DFT results

Within PBE+U, tetragonal Rb₅Fe₂CrO₆ (I4̄2d) is found to have a highest spin moment of any atom of 3.650 μB. hexagonal CsLuMn₂O₆ (P6̄m2) (at 1.5 GPa) was studied in SCAN, where its highest spin moment of any atom equals 2.691 μB. Within LAK, monoclinic Na₄RuIrO₆ (C2) (uniaxial [100] strain of +1.5%) is found to have a highest spin moment of any atom of 1.735 μB. triclinic Cr₃Mn₃O₈ (P1̄) was studied in PBE+U, where its highest spin moment of any atom equals 4.560 μB. trigonal ZrVS₄ (P3̄m1) was studied in HSE06, where its highest spin moment of any atom equals 1.110 μB. rhombohedral Ni₂Cu₃ (R3̄m) (uniaxial [0001] strain of +3%) was studied in AM05 (remark: doubtful), where its highest spin moment of any atom equals 0.000 μB. Within r2SCAN, monoclinic AgMnSi₂O₆ (C2/c) is found to have a highest spin moment of any atom of 3.820 μB. In experiments on unstrained CuRh2O4 (tetragonally distorted spinel, I41/amd), the ordered moment is 0.56 μB (powder, for Cu, 4 K, neutron scattering). Within PBEsol, cubic CuRh₂O₄ (uniaxial [110] strain of -1.5%) is found to have a highest spin moment of any atom of 0.224 μB and a total energy per atom referenced to zero strain of 0.580 meV per atom. Within PBE, orthorhombic K₇MnAs₄ (Pmn2₁) is found to have a highest spin moment of any atom of 2.520 μB. Within r2SCAN, Li2MnSiO4 (Fmm2) (+1% biaxial strain in the (100) plane) is found to have a highest spin moment of any atom of 4.351 μB. Within PBE, rhombohedral CoNiC₂O₆ (R3̄) is found to have a highest spin moment of any atom of 2.568 μB. Within PBE, Nb13Mn8Al9 (R3m) is found to have a highest spin moment of any atom of 0.000 μB. inverse Heusler Ti₂CoSi (under biaxial strain of -1% in the (001) plane) was studied in r2SCAN, where its highest spin moment of any atom equals 1.403 μB. orthorhombic VAsCl (Amm2) (under biaxial strain of -1.5% in the (100) plane) was studied in vdW-DF (remark: doubtful), where its highest spin moment of any atom equals 1.167 μB. In the lab, Ba2YRuO6 (Fm-3m) shows an ordered moment of 2.2 μB (B-site ordered cubic double perovskite, powder, for Ru, neutron diffraction). cubic barium yttrium ruthenate (Ba₂YRuO₆) (Fm3̄m) was studied in PBEsol, where its highest spin moment of any atom equals 1.871 μB. Within PBE, orthorhombic HfV₂Au₄Si₄ (Immm) is found to have a highest spin moment of any atom of 0.000 μB. A nanosheet of vanadium ditelluride (VTe₂) (keeping the WTe₂ lattice) was studied in revPBE, where its highest spin moment of any atom equals 1.018 μB. rhombohedral SrBi₂Mn₂O₈ (R3̄) was studied in r2SCAN, where its highest spin moment of any atom equals 2.750 μB. In the lab, unstrained MnI2 (trigonal, P-3m1) shows an ordered moment of 4.6 μB (for Mn, 1.3 K). monoclinic manganese(II) iodide (MnI₂) (C2/m) (uniaxial strain ∥ [010]: +3.6%, transverse dimensions constant) was studied in mBJ, where its highest spin moment of any atom equals 4.453 μB. Within RPBE, BaHgFeAs2 (F222) is found to have a highest spin moment of any atom of 3.074 μB. Within PBE+U, orthorhombic LiLa₄NiO₈ (Cmmm) is found to have a highest spin moment of any atom of 1.020 μB. orthorhombic RbNiVF₆ (Imma) was studied in r2SCAN, where its highest spin moment of any atom equals 1.840 μB. YCr4Si2 (P42/mnm) was studied in PBE, where its highest spin moment of any atom equals 0.000 μB. Within HSEsol, a sheet of CrI3 is found to have a highest spin moment of any atom of 3.216 μB. Within r2SCAN, KCo3F10 (Pma2) is found to have a highest spin moment of any atom of 3.190 μB. tetragonal BaFe₂ZrO₆ (P4/mmm) was studied in MS2, where its highest spin moment of any atom equals 0.860 μB. Within r2SCAN, tetragonal CsMg₂V₃O₁₀ (P4/mmm) is found to have a highest spin moment of any atom of 0.010 μB. Within B3LYP, CdVO3 (Cmcm) (started as Cmcm) is found to have a highest spin moment of any atom of 0.720 μB. Within HSE06, cubic PbRuO₃ (Pm3̄m) (keeping the BaRuO₃ lattice) is found to have a highest spin moment of any atom of 1.381 μB. Measurements on unstrained TlMnF3 (Pm-3m) find an ordered moment of 4.9 μB (for Mn, neutron powder diffraction). Within PBEsol0, TlMnF3 (Pm-3m) (on the lattice of KMnF3) is found to have a highest spin moment of any atom of 4.650 μB. Within PBE+D3(BJ), trigonal VSnS₄ (P3m1) is found to have a highest spin moment of any atom of 1.111 μB. A sheet of CrPSe4 (+6% biaxial strain in its plane) was studied in PBE, where its highest spin moment of any atom equals 2.757 μB.